Gd6TeO12 [R-3, rhombohedral] by PBEsol+SOC => highest spin magnetic moment among all atomic sites 6.733 Bohr magnetons, maximum absolute site-resolved orbital moment m_orb 0.016 Bohr magnetons
Rb2TaMnF6 [Fm-3m, cubic] by DFT-r2SCAN => highest spin magnetic moment among all atomic sites 4.347 Bohr magnetons
Mn3V2O8 [P-1, triclinic], at the lattice parameters of Zn3V2O8 by DFT-HSE06 => highest spin magnetic moment among all atomic sites 4.292 Bohr magnetons; vs measured: unstrained Mn3V2O8 (Cmce): ordered moment 4 μB (for Mn, 3.04 K, neutron powder diffraction)
EuFCl [P4/nmm, tetragonal] by DFT-r2SCAN => highest spin magnetic moment among all atomic sites 6.848 Bohr magnetons
RbCrS2 [R3m, rhombohedral] by PBEsol+SOC => highest spin magnetic moment among all atomic sites 2.950 Bohr magnetons, maximum absolute site-resolved orbital moment m_orb 0.023 Bohr magnetons
NaMoTl2F6 [Fm-3m, cubic], under biaxial strain of +1% in the (111) plane by DD-r²SCANH => highest spin magnetic moment among all atomic sites 2.022 Bohr magnetons
MnMg3Se4 [P-42m, tetragonal] by HISS => highest spin magnetic moment among all atomic sites 4.607 Bohr magnetons
SrVF6 [R-3m, rhombohedral], under biaxial strain of +2% in the (11-20) plane by LDA+U => highest spin magnetic moment among all atomic sites 0.940 Bohr magnetons
Co2Mn3O8 [P63mc] by DFT-HSE06 (remark: not the ground state; doubtful: the cells may be in different spin or electronic states, so their differences needn't come from the stated change) => highest spin magnetic moment among all atomic sites 2.651 Bohr magnetons
MnAl2Te4 [I-42m, tetragonal], [001]–[110] shear strain: +3.38% by DFT (LDA) => highest spin magnetic moment among all atomic sites 4.038 Bohr magnetons, strain energy per atom 2.275 meV per atom, τ 0.729 GPa
CaMnBr5Cl [P1, triclinic] by DFT-HSE06 => highest spin magnetic moment among all atomic sites 3.548 Bohr magnetons
VSe2 [R3m], at 2 GPa by r²SCAN+D3(BJ) => highest spin magnetic moment among all atomic sites 1.073 Bohr magnetons